Calculated properties

At the PET-OMat-S (machine-learned potential) level, alpha-cristobalite GeO2 (+2.4% (001) biaxial strain) (remark: without LO-TO splitting) shows a highest Γ-point phonon frequency of 893 1/cm. In experiments on unstrained GeO2 (rutile, P42/mnm), the highest zone-centre phonon is 870 cm⁻¹ (B2g Raman).
At the HSE level, tetragonal indium aluminum nitride In2AlN3 (I-4m2, tetragonal) shows a calculated band-gap energy of 1.4 eV.
According to GGA-PBE, orthorhombic Sr4In2PN (Amm2, orthorhombic) has a lattice parameter a of 5.559 Å, a lattice parameter b of 3.933 Å, a unit cell dimension c of 22.35 Å, a crystal density of 4.249 g/cm3, an average nearest-neighbor distance of 2.856 Å and a d_min(P–first shell) of 2.895 Å.
At the GW (G0W0@PBE) level, Mg3Sb2 (Pn-3m) shows a calculated band-gap energy of 1.0 eV. Measurements on Mg3Sb2 (α, P-3m1) find a band gap of 0.82 eV (298 K).
According to r²SCAN, monoclinic copper iron vanadium oxide CuFeV4O12 (C2, monoclinic) has a net magnetization of 0.3 μB per atom.
According to SevenNet-0 (machine-learned potential), Sn3STe2 (P-3m1) (+2% uniaxial strain along [0001]) has an energy difference ΔE with respect to the unstrained lattice of 1.117 meV per atom and a stress along the uniaxial loading direction (positive for tension) of 0.627 GPa.
According to rVV10, zinc-blende ZnS (F-43m, cubic) has an atomic volume of 20 Å³/atom. In experiments on ZnS (F-43m), the volume is 19.09 Å³/atom (diffraction).
At the GGA-PBE level, Ru (+2.25% (10-10) biaxial strain) (remark: without LO-TO splitting) shows a highest Γ-point phonon frequency of 217 1/cm.
According to GGA-PBE, orthorhombic HfGeO4 (Cmmm, orthorhombic) (with the lattice vectors of TiGeO4) has an average nearest-neighbor distance of 1.897 Å and an average Hf-site bond length (6 nearest neighbors) of 2.019 Å.
According to SevenNet-l3i5 (machine-learned potential), cubic intermetallic NbZn2 (Fd-3m, cubic) has an enthalpy of formation of -0.2 eV per atom.
According to GGA-PBEsol, monoclinic indium gallium aluminum sulfide In2GaAlS6 (Cm, monoclinic) has a crystal density of 4.162 g/cm3, an average nearest-neighbor distance of 2.386 Å, a lattice parameter a of 15.54 Å, a lattice parameter b of 3.740 Å, a unit cell dimension c of 7.298 Å and a β (conventional cell) of 102.6 degrees.
At the HSE level, monoclinic scandium indium gallium nitride ScInGa2N4 (Pm, monoclinic) shows a calculated band-gap energy of 2.5 eV.